Ag₂AlCrO₄ in #164 by r2SCAN+U => computed minimum direct band gap 1.91 eV
Ca₃Fe₂O₆ in #139 by PBE => largest atomic magnetic moment 3.21 μB, saturation magnetic polarisation J_s 0.00 T, energy advantage of parallel spin alignment over the best alternative arrangement -238 meV per magnetic atom
Li₂CoSiO₄ in #121 by r2SCAN+U => E_form -2.42 eV/atom
alamosite-type PbGeO₃ by HSE06 => computed energy band gap 3.94 eV [lab value: PbGeO3 (phase not stated): optical gap 3.94 eV (powder, nanostructure, flower-like microstructures of nanorods 100-300 nm wide, optical absorption edge)]
Na₃VO₃Se in #161 by r2SCAN => E_form -2.07 eV/atom
CsRbSnI₆ in #118 by r2SCAN+rVV10 => E_form -1.04 eV/atom
Mg4CdZnN4 in R-3m by HSE06 => computed energy band gap 2.22 eV
BaZn₂Ge₂O₇ in #63 by r2SCAN => magnetic moment 0.00 μ_B/atom
ZrTi₂B₂C in #65, compare: mixture by BEEF-vdW against the same mixture => BEEF-vdW energy relative to the mixture of competing phases 35 meV atom⁻¹
YFe₂Ni₂ in #139 by PBE => density 6.91 g/cm^3, decomposition energy ΔE_d (compound minus competing phases) 157 meV atom⁻¹, cohesive energy per atom 4.81 eV/atom, density of states at the Fermi level 1.18 per eV per atom
Mg₂GeSe₄ in #121 by HSE06 => computed energy band gap 3.02 eV [lab value: Mg2GeSe4 (orthorhombic, Pnma): band gap 2.02 eV (single crystal)]
CdTl₂C₆Se₂ in #186 by r2SCAN+rVV10 => E_form -0.20 eV/atom
2H-TaTe2 in P63/mmc by r2SCAN+rVV10 => density of states at the Fermi level 0.49 per eV per atom
Th₂Au in #140 by r2SCAN => V/N 28.0 Å^3/atom [lab value: volume 27.79 Å³/atom (diffraction)]
KFeSiO4 in F-43m by r2SCAN+U+rVV10 => E_form -2.34 eV/atom
ZnBe₂N₂ in #115 by r2SCAN => computed energy band gap 3.38 eV
Sc₈Ni₂Ru₃Rh₃ in #221 by r2SCAN => V/N 16.2 Å^3/atom
Mn2Ir in I4/mmm by r2SCAN => density 11.84 g/cm^3, cohesive energy per atom 4.92 eV/atom, density of states at the Fermi level 0.329 per eV per atom
KMn₄AsS₃ in #63 by r2SCAN => magnetic moment 0.00 μ_B/atom
ordered KSn₀.₅Ge₀.₅F₃ in #6 by evGW0 => computed energy band gap 6.87 eV
FePt₃H in #221 by r2SCAN => density 17.16 g/cm^3, decomposition energy ΔE_d (compound minus competing phases) 158 meV atom⁻¹, cohesive energy per atom 4.89 eV/atom, density of states at the Fermi level 0.44 per eV per atom
Rb₂NiPtF₆ in #139 by r2SCAN+U => largest atomic magnetic moment 1.71 μB, saturation magnetic polarisation J_s 0.00 T, energy advantage of parallel spin alignment over the best alternative arrangement -5.7 meV per magnetic atom
FeTaO4 in I41md, element: Fe by r2SCAN+U+V => average linear-response Hubbard U (r2SCAN) 5.65 eV, average metal–ligand intersite Hubbard V from linear response (r2SCAN) 1.19 eV
RbMgMnSb2 in P4222 by r2SCAN => density 4.28 g/cm^3, decomposition energy ΔE_d (compound minus competing phases) 43 meV atom⁻¹, cohesive energy per atom 2.65 eV/atom, density of states at the Fermi level 0.24 per eV per atom